- NaCl-type YbSe: r2SCAN+rVV10, Reuss's bound at 300 K bulk modulus 57 GPa [expt.: bulk modulus 61 GPa]
- Ti5Si3 (space group P63/mcm): DFT (PBEsol) bulk modulus 150 GPa [expt.: bulk modulus 140 GPa (single crystal, Hill average of elastic constants measured by resonance)]
- RbCaF3 (space group Pm-3m, cubic): DFT-LDA bulk modulus 64 GPa [expt.: bulk modulus 50.33 GPa (cubic perovskite, 298 K, adiabatic, from single-crystal elastic constants, ultrasonic pulse)]
- MAX-phase Ti2GaN: vdW-DF-cx bulk modulus 170 GPa [expt.: bulk modulus 189 GPa (powder, synchrotron XRD in a diamond anvil cell to 50 GPa)]
- alpha-MoSi2 (space group I4/mmm, tetragonal), geometry: r2SCAN: RPA bulk modulus 211 GPa [expt.: bulk modulus 191.8 GPa (tetragonal, sample density 5.991 g/cm3, about 96% dense)]
- Fe2SiO4 (space group Pnma): PBE0 bulk modulus 137 GPa [expt.: bulk modulus 138 GPa (300 K, adiabatic)]
- Mg2Si (space group Fm-3m): AM05 bulk modulus 55 GPa [expt.: bulk modulus 55 GPa (Voigt average from measured stiffnesses)]
- NaClO3 (space group P2_13, cubic): vdW-DF2 bulk modulus 30 GPa [expt.: bulk modulus 26 GPa (single crystal, 298 K, from single-crystal elastic constants)]
- BaMnF4 (space group Cmc2_1, orthorhombic): PBEsol, Reuss's bound, as under hydrostatic pressure bulk modulus 53 GPa
- TbB4 (space group P4/mbm, tetragonal): r2SCAN0 bulk modulus 192 GPa [expt.: bulk modulus 176.1 GPa (powder, 295 K, diamond-cell XRD to 10 GPa)]
- ω-WB2: LAK bulk modulus 328 GPa [expt.: bulk modulus 349 GPa (powder, ultrasonic)]
- CeRu4Sb12 (space group Im-3, cubic): DFT (PBEsol) bulk modulus 107 GPa [expt.: bulk modulus 96.6 GPa (filled skutterudite, single crystal, 4.2 K, ultrasonic phase comparison)]
- Mn3O4 (space group I41/amd): vdW-DF3-opt2, under hydrostatic pressure bulk modulus 128 GPa [expt.: bulk modulus 137.4 GPa]
- α-SnSe (space group Pnma): BLYP (remark: it relaxed far from the starting structure) bulk modulus 5 GPa [expt.: bulk modulus 31.1 GPa (alpha-SnSe, GeS type, orthorhombic Pnma, synchrotron powder XRD in DAC)]
- eitelite Na2Mg(CO3)2: rev-vdW-DF2 bulk modulus 72 GPa [expt.: bulk modulus 71.1 GPa (single crystal, synchrotron single-crystal XRD in a diamond-anvil cell to 13.7 GPa)]
- zinc-blende InAs (space group F-43m): BLYP bulk modulus 40 GPa [expt.: bulk modulus 58 GPa]
- PbHfO3 (space group Pbam, orthorhombic): optB86b-vdW bulk modulus 137 GPa [expt.: bulk modulus 142 GPa (orthorhombic perovskite)]
- α-Ge: r2SCAN+D4 bulk modulus 73 GPa [expt.: bulk modulus 75 GPa (4-coordinated)]
- hexagonal close-packed Re: optB86b-vdW bulk modulus 379 GPa [expt.: bulk modulus 368 GPa]
- PrFe4P12 (space group Im-3, cubic): vdW-DF2 bulk modulus 113 GPa
- thenardite-type Cd2SiO4: MS2, Reuss's bound, as under hydrostatic pressure bulk modulus 120 GPa [expt.: bulk modulus 119.5 GPa (by diffraction, on a single crystal)]
- chalcopyrite AgGaS2: DFT-LDA bulk modulus 81 GPa [expt.: bulk modulus 60 GPa (give or take 8, by high-pressure x-ray diffraction)]
- β-LiGaO2: SCAN bulk modulus 106 GPa
- hercynite (FeAl2O4): r2SCAN0 bulk modulus 220 GPa [expt.: bulk modulus 210.3 GPa (spinel, 298 K, adiabatic, ultrasonic pulse)]
- AlB2-type TaB2: PET-MAD, Reuss's bound at 300 K, on a structure that the potential relaxed and DFT didn't bulk modulus 243 GPa [expt.: bulk modulus 336.3 GPa (AlB2-type hexagonal, powder, equation of state from high-pressure X-ray diffraction)]
- O'3-NaNiO2 (space group C2/m, monoclinic): HSE06 hybrid DFT bulk modulus 127 GPa [expt.: bulk modulus 119.6 GPa (monoclinic Jahn-Teller distorted layered, 290 K, high-pressure neutron powder diffraction)]
- Li2GeO3 (space group Cmc2_1, orthorhombic): revPBE bulk modulus 61 GPa
- C15 YAl2: revPBE bulk modulus 77 GPa [expt.: bulk modulus 80 GPa]
- Bi4Si3O12 (space group I-43d, cubic): rev-vdW-DF2 bulk modulus 66 GPa
- MgO (space group Fm-3m): r2SCAN+D4 bulk modulus 169 GPa [expt.: bulk modulus 162.8 GPa (periclase, 298 K, adiabatic, Voigt-Reuss-Hill average)]
- zircon TbVO4: r2SCAN+D3 bulk modulus 146 GPa [expt.: bulk modulus 122 GPa (zircon, powder, 300 K, high-pressure synchrotron XRD)]
- monoclinic As2Te3: HSEsol, Reuss's bound, as under hydrostatic pressure bulk modulus 24 GPa [expt.: bulk modulus 24 GPa (powder, high-pressure X-ray diffraction)]